Experiment gives unstrained RuO2 (P42/mnm) a volume of 10.46 Å³/atom (diffraction). When RuO2 (P42/mnm) (-2.25% biaxial strain in the (001) plane) is calculated with r²SCAN, the V/N is 10.1 Å³ per atom.
In experiments on unstrained ZrO2 (phase not stated), the static permittivity is 25. We ran PBEsol on ferroelectric orthorhombic zirconia (+1.2% shear deformation between [001] and [010]) and found that its static εr is 26.2.